Simulation summary

Formula, Space group, Case, Functional, Remark, Result, experimental value
Mo2CoS4, #12, under biaxial strain of -1.5% in the (010) plane, GFN1-xTB (tight binding), -, "density of states within about 0.2 eV of the Fermi level 0.750 states/eV per atom; energy relative to the unstrained cell 4.921 meV/atom; mean in-plane stress, positive in tension -3.297 GPa", -
marcasite-type chromium diantimonide, -, -, LDA, -, density of states within about 0.2 eV of the Fermi level 0.590 states/eV per atom; spin polarisation near the Fermi level -94.27 %; largest spin moment on one atom 1.913 μB, "ordered moment 1.94 μB (marcasite, for Cr, neutron diffraction)"
GdPd3, Pm-3m, -, PBEsol, doubtful, density of states within about 0.2 eV of the Fermi level 0.444 states/eV per atom; spin polarisation near the Fermi level -2.78 %, -
silicon carbide, #194, -, PBE, -, density of states within about 0.2 eV of the Fermi level 0.117 states/eV per atom; energy relative to the P3m1 structure 558.7 meV/atom, -
RuOS, #65, -, MS2, -, density of states within about 0.2 eV of the Fermi level 0.479 states/eV per atom, -
face-centered cubic cobalt, -, -, r²SCAN+rVV10, -, density of states within about 0.2 eV of the Fermi level 0.644 states/eV per atom; mean Fermi velocity 5.473 10⁵ m/s; spin polarisation near the Fermi level -60.51 %; shear modulus (Hill average) 115.1 GPa; Young's modulus (Hill average) 294.7 GPa; elastic constant C11 303.9 GPa, "Young's modulus 199.7 GPa (β (fcc), 298 K), C11 225 GPa (298 K); Co (P63/mmc): shear modulus 79.3 GPa"
CdCuO2, #115, -, r2SCAN, -, density of states within about 0.2 eV of the Fermi level 0.237 states/eV per atom; mean Fermi velocity 4.898 10⁵ m/s, -
Sr2TiNbO6, P4/mmm, -, LAK, -, density of states within about 0.2 eV of the Fermi level 0.227 states/eV per atom, -
zirconium nitride, #194, "uniaxially strained by +1.5% along [11-20], zero transverse strain", LDA, -, "density of states within about 0.2 eV of the Fermi level 0.256 states/eV per atom; energy relative to the unstrained cell 3.910 meV/atom; uniaxial stress, positive in tension 7.465 GPa", -
ordered PtNiGe0.5Si1.5, #6, -, WC, -, density of states within about 0.2 eV of the Fermi level 0.341 states/eV per atom, -
Ru2Ni, #129, under biaxial strain of +2% in the (100) plane, r2SCAN, -, "density of states within about 0.2 eV of the Fermi level 1.285 states/eV per atom; energy relative to the unstrained cell 16.86 meV/atom; mean in-plane stress, positive in tension 10.51 GPa", -
Bi2FeAlO6, C2/m, -, LDA+U, -, density of states within about 0.2 eV of the Fermi level 0.047 states/eV per atom; spin polarisation near the Fermi level 2.10 %, -